Simulation summary

1. Ga$_{2}$Se$_{2}$Te (space group I4$_{1}$md, no. 109), ε$_{biax}$ = -3% in the (110) plane: DFT-r2SCAN mean atomic volume 28.1 Å^3/atom [expt.: unstrained Ga2Se2Te (I41md): volume 28.26 Å³/atom (diffraction)]
2. Cd3Hg2Se5 (space group R3m), -0.5% biaxial strain in the (10-10) plane: DFT-PBEsol lowest q = 0 optical phonon frequency ν$_{opt}$ (minus sign if imaginary) 17.77 cm⁻¹
3. CdSiN2 (space group I-42d): DFT-r2SCAN Γ-point frequency of the computational cell's topmost phonon branch 921.3 cm⁻¹
4. CuCo$_{2}$Ba (space group Cm, no. 8): HISS net spin moment 1.01 μB per atom
5. ordered AlP$_{0.75}$As$_{0.25}$ (space group R3m, no. 160), at 8 GPa: DFT-HSE06 computed minimum direct band gap 2.916 eV
6. Bi$_{2}$Ag$_{2}$SeSF$_{4}$ (space group Amm2, no. 38): PBE0+SOC (remark: doubtful: the cell and its end members may not have kept one structure) formation energy referenced to the Cmcm phases of AgBiSF$_{2}$ and AgBiSeF$_{2}$ 0.786 meV/atom
7. AlPt$_{2}$HfCa (space group I$\bar{4}$m2, no. 119): DFT-HSE06 (remark: doubtful: it includes the strain energy of another functional's geometry) E$_{f}$ -1.03 eV atom⁻¹
8. WC-type niobium mononitride, [11$\bar{2}$0]–[1$\bar{1}$00] shear strain: +4.5%: SevenNet-l3i5 (machine-learned potential) lowest q = 0 optical phonon frequency ν$_{opt}$ (minus sign if imaginary) 432.5 cm⁻¹
9. 8H-silicon carbide, at 5 GPa: HSE06+BSE index of refraction at 589 nm (excitons included) 2.710 [expt.: SiC (wurtzite, P63mc) at ambient pressure: refractive index 2.654]
10. In4GaN5 (space group I-4): DFT-HSE06 mean atomic volume 14.6 Å^3/atom
11. Al$_{2}$O$_{3}$ (aluminum oxide) (space group R$\bar{3}$, no. 148): r²SCAN-L computed energy gap 6.45 eV [expt.: Al2O3 (phase not stated): band gap 8.8 eV]
12. MoZnN$_{2}$ (space group P6$_{3}$/mmc, no. 194), ε$_{biax}$ = -0.5% in the (0001) plane: DFT-PBEsol mean atomic volume 9.6 Å^3/atom
13. Cu$_{3}$PSe$_{4}$ (copper selenophosphate) (space group P$\bar{4}$3m, no. 215): DFT-HSE06 mean atomic volume 20.8 Å^3/atom [expt.: Cu3PSe4 (Pmn21): volume 20.45 Å³/atom (diffraction)]
14. Zr$_{3}$Mg (space group Cmcm, no. 63): DFT-PBEsol (remark: without LO-TO splitting) top zone-centre optical mode 249 cm⁻¹
15. LaInRb$_{2}$I$_{6}$ (space group R3, no. 146), at 1 GPa: DFT (LDA) mean atomic volume 41.9 Å^3/atom
16. zinc-blende gallium(III) nitride, [110]–[001] shear strain: +1.5%: DFT-r2SCAN computed energy gap 2.11 eV [expt.: unstrained GaN (zincblende, F-43m): band gap 3.3 eV (0 K, direct)]